crystal	symmetry	system	lab value	functional	remark	result
CsCl-type CoTi(110) surface	-	slab thickness = 4.2 Å	-	vdW-DF	-	vacuum work function 3.59 eV
2H-silver(0001) surface	-	slab thickness = 14.4 Å	-	GGA-PBEsol	-	N(E) within ~0.2 eV of EF 0.307 states/eV per atom
GeN8Si2Zr3	Pm, no. 6	-	-	PET-OMat-S (machine-learned potential)	-	average volume per atom 14.2 Å^3/atom
CsLuS2	P63/mmc, no. 194	-	-	PET-OMAD-S (machine-learned potential)	-	average volume per atom 26.8 Å^3/atom
cubic zirconium pyrophosphate	Pa-3, no. 205	-	-	GGA-PBEsol	doubtful: it includes the strain energy of another functional's geometry	enthalpy of formation -2.73 eV atom⁻¹
gallium antimonide (GaSb)	-	(110) slab, slab thickness = 17.6 Å	-	PET-OMat-S (machine-learned potential)	-	γ_surf 0.44 J/m^2
ordered InP0.5As0.25Sb0.25	Pm, no. 6	neutral P antisite on the As site (PAs), 32-atom cell, μi = μi(pure element)	-	TPSS	doubtful: it includes the strain energy of another functional's geometry	formation energy E_f -0.03 eV
CoO2Pt(11-20) surface	R-3m, no. 166	slab thickness = 5.7 Å	-	GGA-PBE	-	N(E) within ~0.2 eV of EF 0.636 states/eV per atom
As2K4Zn	R-3m, no. 166	Au atom occupying a Zn lattice site (AuZn), substitution level 1/4	-	PBE0	doubtful	calculated maximum bandgap in the neighbourhood of the Fermi energy 1.311 eV
ClINi	R3m, no. 160	sheet, 2 monolayers	-	PBE+D3(BJ)	doubtful	vacuum work function 4.66 eV
monoclinic C5Nb6	C2/m, no. 12	-	volume 12.00 Å³/atom (diffraction)	GGA-PBE	-	average volume per atom 12.2 Å^3/atom
Ge2N2O	Cmc21, no. 36	-	-	GGA-PBEsol	-	enthalpy of formation -0.60 eV atom⁻¹
Al3As2Ga3Sb4	P1, no. 1	Sn atom occupying a Sb lattice site (SnSb) (site 2 of 4), substitution level 1/8	-	GGA-PBEsol	-	calculated HOMO-LUMO gap 0.000 eV
Cd2Sn2AsP3	C2	-	-	r²SCAN	-	a 13.13 Å; length of lattice vector b 5.968 Å; c-axis lattice parameter 5.999 Å
silicon (Si)	-	(001) slab, d_slab = 12.3 Å, hydrogen termination	bulk Si (cubic, Fd-3m): band gap 1.12 eV (298 K)	HSE	-	calculated bandgap 1.79 eV
GaAl3N4	Cm	(010) surface, 4.7 Å film	-	GGA-PBEsol	-	nearest-neighbor distance averaged over all atoms 1.833 Å; slab thickness d between the centres of the outermost atoms 3.213 Å; min. internuclear distance 1.795 Å